Experiment gives Gd2O2S (P-3m1) an optical gap of 4.6 eV (roughly, at an unstated temperature). HSE06 hybrid DFT predicts that hexagonal Gd2O2S [P-3m1] has a computed electronic band gap of 3.8 eV.